formula  space group  case  observed  method  remark  result
(110)-oriented tetragonal WSi2 surface  -  11.3 Å slab  WSi2 (I4/mmm): work function 4.7 eV (approximate mid-value of reported values)  optB88-vdW  -  work function φ 4.5 eV
CaS  R-3m  +1.2% biaxial strain in the (111) plane  unstrained CaS (cubic, Fm-3m): band gap 4.52 eV (single crystal, indirect, optical absorption)  HSE06@PBE  -  theoretical largest spacing between adjacent energy levels near the Fermi level 3.566 eV; theoretical energy separation between the highest filled and lowest empty states 3.566 eV
(010)-oriented NbMo surface  Cmmm  11.5 Å slab  -  DFT-PBEsol  doubtful: it includes the strain energy of another functional's geometry  surface energy per unit area 2.8 J/m2
cubic GaP  -  -  band gap 2.25 eV (zincblende, 300 K)  HSE06@PBE  -  theoretical largest spacing between adjacent energy levels near the Fermi level 2.274 eV; theoretical energy separation between the highest filled and lowest empty states 2.274 eV
(110)-oriented cubic K2SiF6 surface  -  5.8 Å slab  -  HSE06@PBE  -  ionization energy 10.1 eV
(100)-oriented YB4 surface  P4/mbm  10.5 Å slab  -  PET-OMat-S (machine-learned potential)  -  surface energy per unit area 2.2 J/m2
In2AlGaO6  R3  -  -  PBE+D3(BJ)  -  formation energy from the elements -2.0 eV per atom
In4NP3  R3m  -  -  DFT-PBE  -  average volume per atom 24 A^3/atom
(100)-oriented IrO2 surface  P42/mnm  9.1 Å slab  -  DFT (LDA)  -  surface energy per unit area 2.7 J/m2
SnPtS2Se2  P3m1  P at the Se position (site 1 of 4), site fraction 1/12  -  DFT-PBE  doubtful: the moment doesn't fit the electron count, so bands are partly filled on this k-mesh  total spin moment per cell 0.862 μB; maximum atom-resolved spin moment 0.347 μB
Rh6B2Sn5  P-62m  O at the B position (site 1 of 2), site fraction 1/4  -  DFT-PBEsol  -  electronic DOS in a window of about ±0.4 eV centered on the Fermi energy 0.454 states/eV per atom
LaCoAl4  Pmma  (001) surface, 20.8 Å film  -  DFT-PBEsol  -  electronic DOS in a window of about ±0.2 eV centered on the Fermi energy 0.345 states/eV per atom
GaSb  -  (110)-oriented film, thickness: approx. 11 Å  -  HSE06@PBE  -  ionization energy 4.8 eV
(001)-oriented B11 TiCu surface  -  5.8 Å slab  -  DFT (LDA)  doubtful: it includes the strain energy of another functional's geometry  surface energy per unit area 3.3 J/m2
RuRh  C2/m  (001) surface, 16.5 Å film  -  r2SCAN+rVV10  -  theoretical band gap 0.0 eV
MoSeTe  R3m  isolated sheet, 2-layer-thick film  -  DFT-r2SCAN  doubtful  E_vac − E_CBM 3.4 eV
Be4Si3GeAs4P4  Cm  -  -  DFT-PBE  -  density 3.485 g/cm³; nearest-neighbor distance averaged over all atoms 2.240 Å; unit cell dimension a 12.90 Å; b-axis lattice constant 7.469 Å; lattice constant c 7.450 Å; cell angle beta (conventional cell) 125.1 °
diamond cubic Si  -  neutral Si vacancy, 32-atom supercell, elemental reference states  Si (Fd-3m): vacancy formation energy 3.6 eV (EPR)  PW91  doubtful: it includes the strain energy of another functional's geometry  E_form 3.6 eV
(100)-oriented HfTiO4 surface  I-4m2  3.9 Å slab  -  HSE03  -  theoretical lowest direct band-gap energy E_dir 5.380 eV
SnGeTe2  Cm  -  -  DFT-PBEsol  -  average volume per atom 28 A^3/atom
In2Ga2AlP5  R3m  -  -  DFT-PBE  -  formation energy from the elements -0.4 eV per atom
Cs2PbSnI5Br  Pmmm  -  -  DFT-PBEsol  -  formation energy from the elements -1.2 eV per atom
Y3Sc2InN6  Cm  -  -  DFT-PBE  -  density 5.710 g/cm³; nearest-neighbor distance averaged over all atoms 2.313 Å; unit cell dimension a 17.39 Å; b-axis lattice constant 3.365 Å; lattice constant c 5.832 Å; cell angle beta (conventional cell) 108.9 °
Rb2Zr3OF12  R-3m  neutral Rb vacancy (site 3 of 3), 36-atom cell, from the pure elements  -  DFT-PBEsol  -  E_form 6.8 eV
(110)-oriented B1 RbBr surface  -  14.9 Å slab  -  DFT-PBE  -  surface energy per unit area 0.2 J/m2
SrAg2  -  (110)-oriented film, ≈8 Å thick, Ag → Li substitution at the outermost Ag sites  -  DFT-r2SCAN  -  theoretical band gap 0.0 eV
CdHgSTe  R3m  -  -  Stillinger-Weber (force field)  -  Hill-averaged shear modulus G_H 20.70 GPa; Young's modulus E in the Hill approximation 54.72 GPa; stiffness matrix element C11 79.91 GPa; stiffness matrix element C12 38.34 GPa; stiffness matrix element C13 34.35 GPa; stiffness matrix element C33 85.65 GPa
SnMgO2  P21/m  neutral missing O atom (next to 3 Mg and 1 Sn), 32-atom supercell, elemental reference states  -  PBE+D3(BJ)  doubtful: it includes the strain energy of another functional's geometry  E_form 5.3 eV
(100)-oriented In2Te5 surface  I4/m  4.0 Å slab  -  DFT-PBEsol  -  surface energy per unit area 0.4 J/m2
Mo  Im-3m  (110) surface, 19.8 Å film  work function 4.95 eV ((110) face)  DFT (LDA)  -  work function φ 4.9 eV
CdI2-type PtO2  -  isolated sheet, 5-layer-thick film  -  HSE06@PBE  -  ionization energy 8.1 eV
Ge2SSe  P21/m  -  -  SevenNet-l3i5 (machine-learned potential)  doubtful: it includes the strain energy of another functional's geometry  formation energy from the elements -0.2 eV per atom